Computed values

Within r²SCAN+D3(BJ), TeI2 (tellurium diiodide) [P4_2/mnm] is found to have an average volume per atom of 49.1 A^3/atom. Within CHGNet 0.3.0 (machine-learned potential), La2TiGaO6 [P4/mmm] (at 15 GPa) is found to have an average volume per atom of 11.4 A^3/atom. Within LDA, TaNbC2 [C2/m] (on the lattice of TaWC2) is found to have an average DOS within approximately ±0.4 eV of the Fermi level of 0.336 states/eV per atom. Within PBE+D3(BJ), HfSnS4 [P-3m1] (biaxial ε_∥ = +1.6%, (0001) plane) is found to have an elastic strain energy of 5.379 meV/atom and an average of the two in-plane principal stresses (tension taken as positive) of 2.443 GPa. ordered Cd0.5Zn0.5O [P3m1] ((0001)-plane biaxial strain: +2.25%, cell clamped out of plane) was studied in PET-OMat-S (machine-learned potential), where its lowest zone-center optical phonon frequency (negative if imaginary) equals 78.52 cm⁻¹. ordered Al0.5Ga0.5BN2 [Amm2] (+2% uniaxial deformation along [001], cell otherwise fixed) was studied in PBEsol, where its static ε_r equals 10.7. Pb6SnS7 [R-3m] was studied in WC, where its theoretical minimum vertical band gap equals 0.215 eV. Within revPBE, ordered Nb0.5Ta0.5VO4 [Pm] (biaxial ε_∥ = +0.5%, (001) plane) is found to have a magnetic moment per atom of 0.33 μB/atom. InY3Al2N6 [P3m1] was studied in PET-OMAD-S (machine-learned potential), where its bulk modulus B_0 equals 130 GPa. Within PBE, beta1-trinickel silicide (biaxial ε_∥ = +1.2%, (111) plane) is found to have an average band velocity magnitude at E_F of 1.667 10⁵ m/s, an elastic strain energy of 5.111 meV/atom and an average of the two in-plane principal stresses (tension taken as positive) of 5.854 GPa. InBP2 [R3] was studied in LDA, where its average DOS within approximately ±0.4 eV of the Fermi level equals 0.167 states/eV per atom. GeBi2Sb2Te7 [P-3m1] (-1.5% [11-20] uniaxial strain) was studied in LDA, where its average volume per atom equals 30.8 A^3/atom. When unstrained InGaZnO4 (amorphous) is measured, the electron mass is 0.34 m_e. InGaZnO4 (IGZO) [R3m] (+2% uniaxial deformation along [11-20], cell otherwise fixed) was studied in PBEsol, where its effective mass of electrons equals 0.18 m₀. Within PBEsol, ordered AlAs0.5Sb0.5 [Ima2] is found to have a ΔE_f of -0.24 eV per atom. Within r2SCAN, ordered BaZr0.5Ti0.5O3 [P4/mmm] (space group Pmm2 prior to optimization) is found to have a ΔE (vs. P4/mmm phase) of 0.00 meV/atom. hexagonal lanthanum oxysulfide was studied in PBEsol (remark: without LO-TO splitting), where its top zone-centre optical mode equals 404 cm⁻¹. Ag2HgO2 [I4/mmm] was studied in MACE-MPA-0 (machine-learned potential) (remark: without LO-TO splitting), where its top zone-centre optical mode equals 494 cm⁻¹. As measured, KTaO3 (Pm-3m) has an electron mass of 0.8 m_e (perovskite, density-of-states, Seebeck coefficient). Within PBEsol, perovskite KTO is found to have an effective mass of electrons of 0.38 m₀. Within PBEsol, WC-type molybdenum phosphide (biaxial ε_∥ = +2.4%, (0001) plane) is found to have an average DOS within approximately ±0.2 eV of the Fermi level of 0.453 states/eV per atom, an average band velocity magnitude at E_F of 5.547 10⁵ m/s, an elastic strain energy of 18.84 meV/atom and an average of the two in-plane principal stresses (tension taken as positive) of 8.673 GPa. When ZnSe (F-43m) is measured, the volume is 22.55 Å³/atom (diffraction). zinc-blende ZnSe [F-43m] was studied in r2SCAN, where its average volume per atom equals 22.7 A^3/atom. Within AM05, Ta2NbWO8 [C2/m] (biaxial ε_∥ = -2.4%, (001) plane) is found to have an average DOS within approximately ±0.4 eV of the Fermi level of 0.418 states/eV per atom. Within PBE, PdPtGe [Pm] (biaxial ε_∥ = +0.8%, (010) plane) is found to have a largest Pt–ligand distance in the first coordination shell of 2.978 Å and a strain perpendicular to the (010) plane of -1.423 %. CaTi2Pb2 [P4/nmm] was studied in MACE-MPA-0 (machine-learned potential) (remark: doubtful: it relaxed to a cell whose proportions differ from the given one's by over 8%), where its bulk modulus B_0 equals 49 GPa. Ca3Ag3AsP2 [P-62c] was studied in LDA (remark: doubtful: it includes the strain energy of another functional's geometry), where its ΔE_f equals -0.84 eV per atom.